First-principles data

* La$_{6}$Ir$_{3}$Sn (P2$_{1}$/m): r²SCAN+rVV10 mass density 8.46 g/cc, formation energy with respect to competing phases 35 meV atom⁻¹, cohesive energy (E$_{coh}$) 5.90 eV atom⁻¹, N(E$_{F}$) 0.69 per eV per atom
* Zr$_{2}$InN (P6$_{3}$/mmc): r²SCAN, quasi-harmonic to first order mean linear thermal expansion coefficient at 300 K from r2SCAN 8.2 ppm/°C, average linear thermal expansion coefficient from 300 to 1000 K calculated with r2SCAN 9.0 ppm/°C, r2SCAN-calculated mean Grüneisen constant at 300 K 1.63, α$_{V}$ B$_{T}$ (300 K, r²SCAN) 3.42 MPa/K
* Ba$_{4}$Bi$_{2}$O (100) (I4/mmm), atoms: as cut: HSE06, as a correction to r²SCAN+rVV10 IP (HSE06) 3.32 eV, E$_{vac}$ − E$_{C}$ (HSE06) 2.26 eV
* LiTaO$_{2}$ (P6$_{3}$/mmc): HSE06 calculated minimum direct band gap 2.71 eV, calculated band-gap energy (incl. SOC) 2.47 eV
* LaPdIn$_{5}$ (P4/mmm), neutral vacancy on the In sublattice, In-rich regime: GGA-PBEsol defect formation energy 1.01 eV
* NiV$_{2}$O$_{6}$ (P$\bar{1}$): r²SCAN+rVV10 G 67 GPa, modulus of elasticity 170 GPa
* ZrMnIr (Cmcm): r²SCAN mass density 11.47 g/cc, formation energy with respect to competing phases 17 meV atom⁻¹, cohesive energy (E$_{coh}$) 6.04 eV atom⁻¹, N(E$_{F}$) 0.95 per eV per atom
* Er2AsBr2 (P-3m1): r²SCAN+rVV10 bulk modulus K 34 GPa
* In$_{6}$WO$_{12}$ (R$\bar{3}$): HSE06 heat of formation -1.72 eV atom⁻¹
* PtS$_{2}$ (P$\bar{3}$m1), Zn in an interstitial position: r²SCAN+rVV10, against HSE06's band edges (remark: relaxed again to a c axis 8% longer than its try's) donor ionisation energy (E$_{C}$ − E$_{D}$) 0.14 eV, energy separation between the deepest defect level and the nearest band edge 0.14 eV
* PrCrO$_{3}$ (Pnma): r²SCAN+rVV10 electron density-of-states effective mass 2.50 mₑ, hole density-of-states effective mass 8.42 mₑ, minimum interband spacing to the next-higher band over near-edge electron states 0.00 eV, minimum directional electron effective mass 0.70 mₑ, heaviest principal electron mass 1.47 mₑ, magnitude of the exchange splitting of the conduction band edge 0.00 eV
* LiHoGe (20$\bar{2}$1) (P$\bar{6}$2m): r²SCAN surface formation energy 1.24 J/m^2
* Cd$_{15}$ReO$_{8}$Te$_{8}$ (C2): r²SCANh mass density 6.64 g/cc, formation energy with respect to competing phases 239 meV atom⁻¹
* Li$_{2}$In$_{2}$SiS$_{6}$ (Cc): derived from HSE06, and from the study of self-trapping (r²SCAN+rVV10, with the carrier's self-interaction removed), with any spin-orbit correction calculated E$_{g}$ (incl. any SOC shift) − STH level depth 1.95 eV
* tetragonal YC$_{2}$ (110) (I4/mmm): r²SCAN work function Φ 2.40 eV
* TlTaO$_{4}$ (P2/c), ion: Cu, by: interstitial, directions: 1: r²SCAN (on a learned potential's structures, which DFT didn't relax again where its forces were small, with any size correction from that potential's own relaxations) interstitial Cu migration barrier along the lowest-energy path 0.26 eV
* LaMgNi$_{2}$Ge$_{2}$ (P$\bar{3}$m1): r²SCAN bulk modulus K 102 GPa
* eta-Ti$_{4}$Zn$_{2}$N: r²SCAN mass density 5.79 g/cc, formation energy with respect to competing phases 83 meV atom⁻¹, cohesive energy (E$_{coh}$) 4.49 eV atom⁻¹, N(E$_{F}$) 0.69 per eV per atom
* Ca$_{5}$Bi$_{3}$O (10$\bar{1}$2) (P6$_{3}$/mcm): r²SCAN E$_{vac}$ − E$_{VBM}$ 3.83 eV
* Y$_{3}$GaN (Pm$\bar{3}$m), neutral vacancy on the N sublattice, N-rich regime: GGA-PBEsol defect formation energy 4.71 eV
* orthorhombic LaTiO$_{3}$ (Pnma): r²SCAN+rVV10 average volume per atom 12.3 Å^3/atom [experimental value: volume = 12.52 Å³/atom (diffraction)]
* Sc2Mo3Ge4 (Pnma): r²SCAN calculated energy band gap 0.00 eV
* Ni$_{2}$B (211) (I4/mcm): r²SCAN (remark: on (211), with the saddle 0.81 eV below the gas) dissociative adsorption barrier of gas-phase H$_{2}$S (r2SCAN) 0.00 eV
* MnB$_{2}$O$_{4}$ (001) (Pbcn): r²SCAN+U E$_{vac}$ − E$_{VBM}$ 5.59 eV
* Y15MoAu16 (Fm-3m): r²SCAN heat of formation -0.81 eV atom⁻¹
* Hf$_{5}$N$_{4}$ (I4/m): r²SCAN heat of formation -1.74 eV atom⁻¹
* 1T-PtTe$_{2}$: r²SCAN+D4 elongation of the Wulff polyhedron 1, flatness of the equilibrium crystal habit 3.07, fractional area of the dominant set of symmetry-equivalent faces on the Wulff polyhedron 43 %, area-averaged γ of the equilibrium crystal shape (ECS) 0.44 J/m^2, formation energy of a 5-nanometer particle -0.323 eV atom⁻¹, sphericity of the Wulff shape 0.76
* AgGaTeSe (I2$_{1}$2$_{1}$2$_{1}$): an optimally tuned hybrid with spin-orbit coupling calculated energy band gap 1.40 eV
* Ag2HgSnSe4 (I-42m): HSE06 calculated minimum direct band gap 0.38 eV
* zinc-blende InSb: RPA on RPBE's orbitals, for r²SCAN+rVV10's lowest face RPA surface energy 0.55 J/m^2
* Cu$_{16}$CdZn$_{7}$Si$_{8}$S$_{32}$ (Cm): r²SCANh calculated energy band gap 2.49 eV
* Ca$_{2}$PtCu (001) (P2$_{1}$/m), slab: large: RPBE O adsorption energy (RPBE) -0.99 eV